Si2CGe (R3m) by PBE -> a-axis length 3.458 Å, lattice parameter c 17.86 Å, crystallographic density Dx 3.793 g/cm³, avg. NN distance rNN 2.045 Å, shortest C nearest-neighbour distance 1.915 Å, d_max from C to its first coordination shell 2.068 Å
Au4PbGeP4 (Amm2) by PBE -> a-axis length 11.28 Å, cell length b 3.253 Å, lattice parameter c 11.52 Å, crystallographic density Dx 9.362 g/cm³, avg. NN distance rNN 2.385 Å
scandium orthotantalate (Pc, #7) by PBEsol -> enthalpy of formation -3.24 eV atom⁻¹
ZrTa2C3 (C2/c, #15) by PBE -> electronic DOS in a window of about ±0.4 eV centered on the Fermi energy 0.291 states/eV per atom, energy relative to the ordered Immm structure -0.349 meV atom⁻¹
MgCd4O5 (R-3m) by PBE -> enthalpy of formation -1.32 eV atom⁻¹
ordered Sn0.5Si0.5O2 (P2, #3), uniaxially strained by -2% along [010] by mBJ -> calculated minimum direct band gap 4.280 eV
face-centered cubic palladium by PBE -> mean atomic volume 15.2 Å^3/atom; vs experiment: volume = 14.71 Å³/atom (diffraction)
WMoO6 (P4/mmm), at 2.5 GPa by PBEsol -> electronic DOS in a window of about ±0.2 eV centered on the Fermi energy 0.090 states/eV per atom
antifluorite Mg2Sn (Fm-3m) by PET-OMAD-S (machine-learned potential) -> enthalpy of formation -0.22 eV atom⁻¹; vs experiment: formation enthalpy = -18.3 kcal/mol (298 K)
cesium hexaiodostannate(IV) double perovskite by WC -> mean atomic volume 42.9 Å^3/atom; vs experiment: volume = 43.67 Å³/atom (293 K, diffraction)
TiGeO4 (P21/c, #14) by HSEsol -> calculated minimum direct band gap 3.095 eV
ordered Sn0.1Si0.4Ge0.5 (I-4m2, #119) by PBEsol -> enthalpy of formation 0.05 eV atom⁻¹
ordered NbS1.25Se0.75 (P3m1, #156) by LDA -> calculated band gap Eg 0.00 eV
CuBr (P63/mmc) by LDA -> mean atomic volume 19.7 Å^3/atom; vs experiment: CuBr (F-43m): volume = 23.03 Å³/atom (diffraction)
rock-salt titanium mononitride (Fm-3m, #225), uniaxially strained by +0.5% along [110] by PET-OMAD-S (machine-learned potential) (remark: without LO-TO splitting) -> highest-frequency Γ mode without LO–TO splitting 538 cm-1
CSi3O8 (C2/m, #12) by PBE0 -> calculated minimum direct band gap 5.891 eV
hcp cobalt metal by MEAM (force field) (remark: without LO-TO splitting) -> highest-frequency Γ mode without LO–TO splitting 269 cm-1
LaAg (Pm-3m, #221) by PBEsol -> crystallographic density Dx 7.765 g/cm³, avg. NN distance rNN 3.248 Å, a-axis length 3.751 Å, average distance from the La site to its 8 nearest neighbors 3.248 Å; vs experiment: a = 3.814 Å (CsCl type, polycrystal, 298 K, X-ray diffraction)
TiSnS2Se2 (P-6m2, #187), pressure: 6 GPa by PBE+D3(BJ) -> density of states at the Fermi level 0.393 states/eV per atom
α-elemental iron by PBEsol -> C12 178.5 GPa, C44 131.4 GPa, largest local magnetic moment (spin contribution) 2.140 μ_B, Poisson's ratio from the Hill-averaged bulk and shear moduli 0.301, aggregate compressional wave velocity VP 6.609 km/s, transverse sound velocity vt of the polycrystalline aggregate 3.529 km/s; vs experiment: C12 = 140 GPa (α, 298 K), C44 = 121.9 GPa (measured constants extrapolated to 0 K), ordered moment = 2.2 μB (for Fe, neutron scattering), Poisson's ratio = 0.29 (polycrystal, 295 K), longitudinal speed of sound = 5920 m/s, or 5.92 km/s (acoustic wave velocities), transverse speed of sound = 3.23 km/s (polycrystal, 293 K)
Pd2GeSi (P21), +2.4% biaxial strain in the (001) plane by PET-OMat-S (machine-learned potential) -> elastic strain energy 5.112 meV atom⁻¹, avg. in-plane stress (+ = tension) 2.299 GPa
ordered Hf0.5Zr0.5O2 (Cmmm, #65), uniaxially strained by +1% along [001] by PET-OMAD-S+D3(BJ) (machine-learned potential) -> mean atomic volume 12.4 Å^3/atom
CdBiO2Cl (P21/m, #11), uniaxially strained by +1% along [001], zero transverse strain by PBE+D3(BJ) (remark: doubtful) -> orientationally averaged effective hole mass (harmonic average) 2.268 m₀
BaSi2 (P6/mmm), -0.5% uniaxial strain along [1-100] by PBEsol -> mean atomic volume 24.3 Å^3/atom; vs experiment: unstrained BaSi2 (P6/mmm): volume = 26.87 Å³/atom (diffraction)
LuCd (Pm-3m, #221), same cell size and shape as SmCd by r²SCAN (remark: without LO-TO splitting) -> highest-frequency Γ mode without LO–TO splitting 64 cm-1
ordered Hg0.5Zn0.5S (P3m1, #156), (11-20)-plane biaxial strain: +1% by PBE -> conduction-band effective mass 0.07 m₀
ordered PdNiSi0.5Ge1.5 (Pm, #6), uniaxially strained by +3% along [100] by LAK -> calculated band gap Eg 0.00 eV
mercurous oxide (Pn-3m, #224) by PBE -> wavenumber of the lowest-lying optical phonon at the Brillouin zone centre (negative if imaginary) -246.5 cm-1
Sc5SbSe2Te7 (P3m1, #156) by r²SCAN+rVV10 (remark: doubtful: the gap is so narrow that the bands may be crossed or inverted) -> calculated band gap Eg 0.06 eV
Ba2NaReO6 (Fm-3m, #225), same cell size and shape as Ba2InReO6 by PBE -> avg. NN distance rNN 2.138 Å, average distance from the Na site to its 6 nearest neighbors 2.271 Å
KBiRu2O6 (Imm2), -3% uniaxial strain along [001] by PBEsol -> mean atomic volume 11.8 Å^3/atom
vanadium diarsenide (P6222, #180) by WC (remark: doubtful: it includes the strain energy of another functional's geometry) -> enthalpy of formation -0.04 eV atom⁻¹